Computed values

According to DFT-r2SCAN, AlHf3B8 (space group No. 191) has a bulk modulus K of 242 GPa.
According to r2SCAN+U+rVV10, β-MoZnO4 has a calculated band gap of 2.6 eV. In experiments on MoZnO4 (P2/c), the band gap is 3.22 eV (wolframite).
At the DFT-r2SCAN level, AuBi15Lu16O48 (space group No. 146) shows a ρ of 9.53 g/cm3, a decomposition energy ΔEd (compound minus competing phases) of 72 meV per atom and a cohesion energy of 5.51 eV/atom.
At the DFT-HSE06 level, CuAgSO4 (space group No. 43) (no spin) shows a calculated band gap of 3.0 eV.
At the RPBE level, the (0001) facet of Bi2Te3-type In2Te3 (space group No. 166) shows a *CO adsorption energy ΔE from RPBE of -0.01 eV, a *COOH adsorption energy ΔE from RPBE of 0.30 eV and a DFT-RPBE adsorption energy of CO relative to that of COOH of -0.31 eV.
At the DFT-r2SCAN level, Hf15SiO32 (space group No. 229) shows a net spin moment of 0.0 Bohr magnetons per atom.
At the evGW0 from r2SCAN level, scheelite-type MoCaO4 (space group No. 88) shows a lowest direct quasiparticle bandgap at the evGW₀ level of 6.29 eV. As measured, it has a band gap of 4.76 eV (single crystal, optical absorption edge).
According to DFT-HSE06, Ba3ScCO3F7 (space group No. 63) has a calculated smallest direct band-gap energy Eg,dir of 7.21 eV.
At the r2SCAN+U level, CrCeSbO6 (space group No. 163) shows a maximum local magnetic moment of 2.40 Bohr magnetons, a μ_0M_s of 0.00 T and a magnetic energy difference ΔE = E_other − EFM (lowest-energy other order) of -1 meV per magnetic atom.
At the r2SCAN+rVV10 level, orthorhombic perovskite InYO3 shows a net spin moment of 0.0 Bohr magnetons per atom.
At the r2SCAN+rVV10 level, Ga2Sr2O5 (space group No. 55) shows a net spin moment of 0.0 Bohr magnetons per atom.
At the DFT-r2SCAN level, Y4PtTe (space group P21/m) (elements: metals) shows a lowest energy change on exchanging the positions of two dissimilar atoms of 1.54 eV.
At the r2SCAN+rVV10 level, Mg4TeSe3 (space group R-3m) shows a ρ of 4.42 g/cm3, a decomposition energy ΔEd (compound minus competing phases) of 34 meV per atom and a cohesion energy of 3.56 eV/atom.
According to r2SCANh, Mg32Si15B (space group No. 229) has a calculated band gap of 0.0 eV.
At the r2SCAN+rVV10 level, the (01-12) facet of Nb4Ca5O15 (space group No. 164) (remark: perhaps lowered by a distortion) shows an E_surf of 1.0 J/m2.
According to DFT-r2SCAN, NbGe (space group No. 71) has a bulk modulus K of 155 GPa.